We ran DFT-r2SCAN on hexagonal cesium magnesium chloride (P6_3/mmc, hexagonal) and found that its mean atomic volume is 29 Å³ per atom.
We ran a test of r2SCAN+U's magnetic order (no splitting calculated) on Ti6VTc3O20 (I41md) (remark: not an altermagnet) and found that its HSE06 mean altermagnetic band splitting is 0.000 eV.
Experiment gives ZrTiO4 (alloy, Pbcn) a band gap of 3.65 eV (diffuse reflectance at room temperature). When ZrTiO4 (Cmmm) is calculated with DFT-r2SCAN, the theoretical E_g (direct) is 2.66 eV.
We ran DFT-r2SCAN on BaYGe2 (Cmcm, orthorhombic) and found that its formation energy from the elements is -0.8 eV atom⁻¹.
When Mo12Fe12C5 (F-43m, cubic) is calculated with DFT-PBEsol, the shear elastic modulus is 138 GPa and the Young's modulus is 361 GPa.
We ran r2SCAN+rVV10 on KCu2F6 (Ima2, orthorhombic) and found that its formation energy from the elements is -2.1 eV atom⁻¹.
We ran DFT-r2SCAN on ScVGe (P4/nmm) and found that its ρ is 5.48 g/cm³, its cohesive energy per atom is 4.88 eV atom⁻¹ and its DOS at the Fermi level is 0.478 per eV per atom.
When Ta3O4N (P-6c2, hexagonal) is calculated with DFT-r2SCAN, the mean atomic volume is 12 Å³ per atom.
Experiment gives LaCoO3 (R-3c) a formation enthalpy of -1232 kJ/mol (powder, 298.15 K, acid solution calorimetry). We ran r2SCAN+U on rhombohedral perovskite lanthanum cobaltite and found that its formation energy from the elements is -2.5 eV atom⁻¹.
When Mn4AsPo2 (I4/mmm, tetragonal) is calculated with DFT-r2SCAN, the shear elastic modulus is 13 GPa and the Young's modulus is 31 GPa.
Experimentally, Zn2SiO4 (willemite, R-3) has a density of 4 g/cm³ (specific gravity of mineral). We ran DFT-r2SCAN on zinc silicate-II and found that its ρ is 4.67 g/cm³, its E_compound − E_competing phases is 16 meV/atom and its cohesive energy per atom is 4.96 eV atom⁻¹.
When Cr2Cd2C (P-3m1, trigonal) is calculated with DFT-PBEsol (remark: the magnetic order is undecided), the magnetic moment is 0.0 Bohr magnetons per atom.